Simulation summary

- Ga4Al2NSb5 (space group P3m1): PBEsol volume 26.0 Å^3/atom
- SrLaPd2Sb2 (space group P-3m1): vdW-DF3-opt1 volume 25.6 Å^3/atom
- NbAl (space group Pnma): r2SCAN volume 16.7 Å^3/atom
- Ba5Mg (space group P-62m): MACE-MPA-0 (machine-learned potential) volume 55.7 Å^3/atom
- IrRh2Zn (space group Cmmm): HSE12 volume 13.6 Å^3/atom
- Ba2CoAuN (space group P4/mmm), at 4.5 GPa: PET-OMat-S (machine-learned potential) volume 22.6 Å^3/atom
- MgNbIrZn (space group F-43m): optB88-vdW volume 15.9 Å^3/atom
- In4Al2AsSb5 (space group P3m1): r2SCAN volume 32.1 Å^3/atom
- CaHe2TiF6 (space group Fm-3m): r²SCAN+D3(BJ) volume 13.9 Å^3/atom
- Ti3SeO5 (space group P31m): SevenNet-0+D3(BJ) (machine-learned potential) volume 15.1 Å^3/atom
- BaNi2As2 (space group P-3m1): HSE06 volume 20.5 Å^3/atom
- CuAu2Zn (space group P4/mmm): AM05 volume 14.7 Å^3/atom
- TiRu3C (space group Pm-3m): LAK volume 13.2 Å^3/atom
- Gd3GaO6 (space group R3): PBEsol volume 13.3 Å^3/atom; vs experiment: Gd3GaO6 (Cmc21): volume = 13.90 Å³/atom (293 K, diffraction)
- CsCl-type ScAl: LDA volume 18.1 Å^3/atom
- Nb8V (space group I4/mmm): LDA volume 16.8 Å^3/atom
- LuTi2Ga4 (space group I4/mmm): rMS-RPBEl volume 17.4 Å^3/atom
- orthorhombic Cu2ZnSiS4, at 10 GPa: SevenNet-l3i5 (machine-learned potential) volume 16.6 Å^3/atom; vs experiment: Cu2ZnSiS4 (Pmn21) at ambient pressure: volume = 18.26 Å³/atom (296 K, diffraction)
- Mg2GeO4 (space group Fd-3m): HSE06 volume 10.0 Å^3/atom; vs experiment: volume = 10.01 Å³/atom (diffraction)
- SrLaZnIn (space group F-43m): MS-PBEl volume 30.4 Å^3/atom
- alpha-Sr2VO4 (space group I4/mmm), +1% biaxial strain in the (001) plane: r2SCAN volume 13.2 Å^3/atom; vs experiment: unstrained Sr2VO4 (I4/mmm): volume = 13.22 Å³/atom (diffraction)
- InTaO4 (space group F-43m): LDA volume 28.9 Å^3/atom; vs experiment: InTaO4 (P2/c): volume = 11.98 Å³/atom (diffraction)
- FeCo2Sb (space group I4/mmm), (001) biaxial strain, ε = -0.5%: PBEsol volume 12.6 Å^3/atom
- Pt5Ni (space group P4/mmm): HISS (remark: doubtful) volume 14.6 Å^3/atom
- BaIr2Sb2 (space group I4/mmm): MS2 volume 24.2 Å^3/atom
- Ba3Ti2O7 (space group Fmm2): rigid-ion Morse (force field) (remark: doubtful) volume 14.3 Å^3/atom
- Ga5AlP4Sb2 (space group Pmm2): SCAN+rVV10 volume 22.6 Å^3/atom
- Hg6SeTe5 (space group P3m1): r2SCAN volume 34.6 Å^3/atom
- HP1-SiS2 (space group P21/c), +1.6% uniaxial strain along [010]: PET-OMat-S+D3(BJ) (machine-learned potential) volume 22.4 Å^3/atom; vs experiment: unstrained SiS2 (I-42d): volume = 21.34 Å³/atom (diffraction)
- WZnAl2 (space group I-4m2), at 5 GPa: PET-MAD-S 1.6 (machine-learned potential) volume 14.1 Å^3/atom
- MgMnPt2 (space group Pmmm), uniaxial [110] strain of +2.25%: r2SCAN volume 15.3 Å^3/atom
- Ir2Co4AlGa5 (space group I4/mmm): PBEsol volume 12.2 Å^3/atom